* tetradymite-type Bi<sub>2</sub>Se<sub>2</sub>Te, +2.4% shear strain between [1-100] and [11-20]: LDA theoretical minimum direct energy gap 0.569 eV; vs observed: unstrained Bi2Se2Te (alloy, R-3m): band gap 0.25 eV (ARPES at 10-80 K)
* Ba<sub>2</sub>AlNbO<sub>6</sub> (space group P4/mmm): HSE06 theoretical minimum direct energy gap 2.171 eV
* Pb3Sn3S4Se2 (space group P3m1), +2% uniaxial strain along [0001]: B3PW91 theoretical minimum direct energy gap 0.996 eV
* antifluorite Mg<sub>2</sub>Si, at 3 GPa: r²SCAN theoretical minimum direct energy gap 2.500 eV; vs observed: Mg2Si (Fm-3m) at ambient pressure: smallest direct gap 2.17 eV
* BiSbV<sub>2</sub>O<sub>8</sub> (space group P2), +3% biaxial strain in the (100) plane: BEEF-vdW theoretical minimum direct energy gap 2.413 eV
* InAlN<sub>2</sub> (space group P3m1), +1% biaxial strain in the (11-20) plane, other dimensions held: TPSS theoretical minimum direct energy gap 0.787 eV; vs observed: Al0.5In0.5N (alloy, wurtzite, P63mc): optical gap 2.56 eV (film, sputtered on sapphire, degenerate n-type 10^20-10^21 cm-3, Burstein-Moss shifted)
* Li<sub>3</sub>LaSb<sub>2</sub> (space group P-3m1): LDA (VWN) theoretical minimum direct energy gap 0.671 eV
* Sn<sub>3</sub>GeS<sub>2</sub>Se<sub>6</sub> (space group P3m1), -1.2% uniaxial strain along [1-100]: r²SCAN+D3(BJ)-ATM theoretical minimum direct energy gap 0.649 eV
* SrCa<sub>2</sub>F<sub>6</sub> (space group P-31m): HSE06 theoretical minimum direct energy gap 8.847 eV
* BaAl<sub>2</sub>Se<sub>2</sub>Te<sub>2</sub> (space group Cccm), +2% uniaxial strain along [100]: MVS theoretical minimum direct energy gap 3.293 eV
* Sr<sub>2</sub>TeI<sub>2</sub> (space group P-3m1), +1% biaxial strain in the (0001) plane: B1WC theoretical minimum direct energy gap 4.183 eV
* CaMg2N2O8 (space group P-3): DD-RSH-CAM theoretical minimum direct energy gap 9.722 eV
* Ag<sub>4</sub>TiS<sub>4</sub> (space group I-42m): HSE06 theoretical minimum direct energy gap 2.700 eV
* SnCd<sub>2</sub>Hg<sub>2</sub>Se<sub>5</sub> (space group I-4m2): HSE06 theoretical minimum direct energy gap 0.706 eV
* rhombohedral Al<sub>4</sub>C<sub>3</sub>, -3% uniaxial strain along [1-100]: PBEsol theoretical minimum direct energy gap 1.807 eV
* AuAlO<sub>2</sub> (space group Pna2<sub>1</sub>): DD-r²SCANH theoretical minimum direct energy gap 4.109 eV